Q: What does r2SCAN+D3(BJ)-ATM give for IrRb₄O₄ (space group I4/m, no. 87) (remark: not the ground state)?
A: The highest spin moment of any atom is 1.365 μB.

When KGdS2 (R-3m) is measured, the optical gap is 3.76 eV (at room temperature, from photoluminescence excitation spectra, on an Eu-doped single crystal).
Q: What does r²SCAN give for KGdS2 (space group R-3m)?
A: The theoretical band-gap energy is 2.3 eV.

Q: What does r²SCAN give for the (110) face of Al₅Ni₂Co₂Rh (space group P4/mmm, no. 123) (4.0 Å thick)?
A: The mean NN distance is 2.465 Å, the z_max − z_min of the slab's atomic positions is 2.372 Å and the shortest nearest-neighbor distance is 2.440 Å.

Task: estimate the r²SCAN result for a Pd-on-Ir substitution in IrKCs₂Br₆ (space group Fm3̄m, no. 225) (1-in-4 replacement).
Answer: net μ_spin per cell 1 μB and highest spin moment of any atom 0.555 μB

Task: estimate the HISS result for the (100) face of Co₂RuTa (space group I4/mmm, no. 139) (9.2 Å thick).
Answer: theoretical band-gap energy 0.0 eV

Q: What does WC give for the (110) face of ZnAu₂Hf (space group Fm3̄m, no. 225) (9.2 Å thick)?
A: The electronic density of states near the Fermi level (within about 0.2 eV) is 0.584 states/eV per atom.

Task: estimate the HSE06+D3 result for an ultrathin sheet of BiInS (space group C2/m, no. 12) (5-layer slab).
Answer: mean NN distance 2.659 Å, thickness excluding van der Waals radii 25.72 Å and mean interlayer spacing ⟨d⟩ 5.659 Å

Q: What does GGA-PBEsol give for InAl₃Ga₄As₄Sb₄ (space group Cm, no. 8)?
A: The theoretical band-gap energy is 0.0 eV.